Computed values

Al2PAs (P3m1) | CHGNet 0.3.0 (machine-learned potential) | volume per atom: 22.0 Å3/atom
orthorhombic Si2GeO6 (C222, orthorhombic), (001)-plane biaxial strain: +1% | rigid-ion Morse (force field) | volume per atom: 15.0 Å3/atom
rhombohedral PbSnBr6 (R3, rhombohedral) | PBEsol+D3(BJ) | volume per atom: 31.2 Å3/atom
zinc-blende HgSe, (001)-plane biaxial strain: +0.75% | GGA-PBEsol | volume per atom: 29.1 Å3/atom; vs experimental value: unstrained HgSe (F-43m): volume 28.15 Å³/atom (diffraction)
tetragonal La2MnAlO6 (P4/mmm, tetragonal) | DFT-LDA | volume per atom: 10.6 Å3/atom
open-framework Si (Si24) | DFT-LDA | volume per atom: 21.5 Å3/atom; vs experimental value: Si (Fd-3m): volume 20.02 Å³/atom (300 K, diffraction)
monoclinic Zr3NbMo2N6 (Cm, monoclinic), (010)-plane biaxial strain: -1% | GGA-PBEsol | volume per atom: 11.0 Å3/atom
orthorhombic Ti2TaMoSi4 (Pmm2, orthorhombic) | GGA-PBEsol | volume per atom: 14.7 Å3/atom
InI3 (P21/c), -3% biaxial strain in the (001) plane | DFT-LDA | volume per atom: 37.5 Å3/atom
orthorhombic PrCrC4 (Cmmm, orthorhombic) | GGA-PBE | volume per atom: 12.1 Å3/atom
SnWO5 (Pmm2), at 4 GPa | r²SCAN | volume per atom: 13.7 Å3/atom
TaNbC2 (P-6m2), -0.8% biaxial strain in the (0001) plane | DFT-LDA | volume per atom: 11.0 Å3/atom
rhombohedral Zn2STe (R3m, rhombohedral), (0001)-plane biaxial strain: +0.8% | PBE+D3 | volume per atom: 24.3 Å3/atom
PdN6H12O4 (C2/m) | r2SCAN+rVV10 (remark: doubtful: the cells may be in different spin or electronic states, so their differences needn't come from the stated change) | volume per atom: 8.6 Å3/atom
cubic YPtSb (F-43m, cubic) | GGA-PBEsol | volume per atom: 23.2 Å3/atom; vs experimental value: volume 23.05 Å³/atom (diffraction)
orthorhombic TaVS5 (Pmm2, orthorhombic) | PET-MAD-S 1.6 (machine-learned potential) | volume per atom: 27.7 Å3/atom
I-AuBr | r2SCAN+D3(BJ) | volume per atom: 28.0 Å3/atom; vs experimental value: volume 27.85 Å³/atom (diffraction)
tetragonal BaSrTi2O6 (I4mm, tetragonal), (001)-plane biaxial strain: +2.4% | GGA-PBEsol | volume per atom: 12.6 Å3/atom
SnSiO4 (I41md), +0.5% uniaxial strain along [001] | MACE-MPA-0 (machine-learned potential) | volume per atom: 10.3 Å3/atom
tetragonal PbSnCdSe3 (I4mm, tetragonal), under 8 GPa pressure | GGA-PBEsol | volume per atom: 23.2 Å3/atom
α-Al | GGA-PBEsol | volume per atom: 16.2 Å3/atom; vs experimental value: volume 16.60 Å³/atom (diffraction)
YLuSi2O7 (C2), -1.6% uniaxial strain along [001] | TPSS | volume per atom: 12.7 Å3/atom
fcc Mo | PW91 | volume per atom: 16.0 Å3/atom; vs experimental value: Mo (Im-3m): volume 15.57 Å³/atom (diffraction)
cubic Na3SbO4 (P-43n, cubic) | PET-OMat-S (machine-learned potential) | volume per atom: 15.7 Å3/atom; vs experimental value: Na3SbO4 (P2/c): volume 12.21 Å³/atom (diffraction)